At the HSE06 level, rorisite (CaClF) (ε_biax = -2.4% in the (001) plane) shows a calculated band gap of 7.29 eV.
According to rVV10, C11H7N [P21] (at 3 GPa) has a calculated band gap of 2.23 eV.
According to HSE06+D3(BJ), Hf3S5Te3Zr [No. 156] (ε_biax = +2.4% in the (0001) plane) has a calculated band gap of 0.40 eV.
At the WC level, As2Ba2MnO2Zn2 [No. 139] (FM state) shows a calculated band gap of 0.00 eV.
At the HSE06 level, Hg2S6SnZn3 [No. 1] (ε = -3.6% along [100], all other strain components zero) shows a calculated band gap of 1.23 eV.
According to PBEsol+DMFT, Nb3O9Pb2Sn [No. 65] (+2.25% [100]/[001] shear strain) has a calculated band gap of 0.00 eV.
According to EV93, HS2Sb [No. 160] has a calculated band gap of 0.00 eV.
At the r²SCAN level, CrNi6Sn [No. 123] (ε_[001] = +1%, uniaxial) shows a calculated band gap of 0.00 eV.
According to HSE06, Ga2MgN4Si [No. 25] has a calculated band gap of 2.87 eV.
According to HSE06, TiSnS2Se2 [C2/m] (+1.6% biaxial strain in the (100) plane) has a calculated band gap of 0.00 eV.
At the HSE06+D3 level, C7H4BrNS [No. 4] (at a pressure of 1.5 GPa) shows a calculated band gap of 3.25 eV.
According to HSE06, AsCu3S2Se2 [No. 42] (ε_biax = +1.6% in the (100) plane) has a calculated band gap of 0.00 eV.
According to HISS, AuBiCuSn2 [No. 156] has a calculated band gap of 0.00 eV.
At the HSE12 level, U2Pd2Sn [P4/mbm] shows a calculated band gap of 0.00 eV. When it is measured, the band gap is 0 eV (a metal, no gap).
According to SCAN, Ag2CdSnTe4 [No. 121] (ε_[001] = -2%, uniaxial) has a calculated band gap of 0.00 eV.
At the r²SCAN-L level, AlTa5 [No. 65] (ε_[010] = +0.75%, uniaxial) shows a calculated band gap of 0.00 eV.
According to AM05, Ga6Sr [No. 123] has a calculated band gap of 0.00 eV.
At the HSE06 level, 1T-tantalum(IV) selenide shows a calculated band gap of 0.00 eV. Experiment gives TaSe2 (phase not stated) a band gap of 0 eV (a metal, no gap).
At the LDA level, β-beryllium monoxide (ε_biax = +1% in the (001) plane) shows a calculated band gap of 7.05 eV. Experimentally, unstrained BeO (wurtzite, P63mc) has a band gap of 10.6 eV.
According to GGA-PBEsol, Ba3SrNi2Sb2O12 [P-4m2] has a calculated band gap of 0.00 eV.
According to r²SCAN, CoMo4NiRu6 [No. 8] (ε_[001] = -1.5%, uniaxial) has a calculated band gap of 0.00 eV.
At the CAM-B3LYP level, Cl6InK4Tl [No. 12] (ε_biax = +1% in the (010) plane) shows a calculated band gap of 7.04 eV.
At the mBEEF level, HfSe2SnTe2 [No. 156] shows a calculated band gap of 0.00 eV.
According to HSE06, CFGdN2 [No. 63] (with the lattice vectors of LaCN2F) has a calculated band gap of 4.02 eV.
According to HSE12s, TaMo3Ir2Co2 [Fmm2] has a calculated band gap of 0.00 eV.
At the v2-sregTM level, CdMg2S4Zn [No. 8] (Cm configuration) shows a calculated band gap of 2.35 eV.
At the DD-RSH-CAM level, Ag4GeS6Si [No. 8] (at a pressure of 8 GPa) shows a calculated band gap of 2.36 eV.
According to MS0, Ti4Ag3AuHg8 [I4/mmm] has a calculated band gap of 0.00 eV.
According to GW (G0W0 from r²SCAN), anti-Ruddlesden–Popper As2Ca4O has a calculated band gap of 2.44 eV.
At the GW (G0W0 from HSE06) level, BaPb2Te3 [No. 164] (ε_biax = -1% in the (0001) plane) shows a calculated band gap of 2.01 eV.
According to DD-r²SCANH, F6GaSb [No. 148] has a calculated band gap of 7.07 eV.
According to GGA-PBEsol, N4NbTi4 [No. 87] has a calculated band gap of 0.00 eV.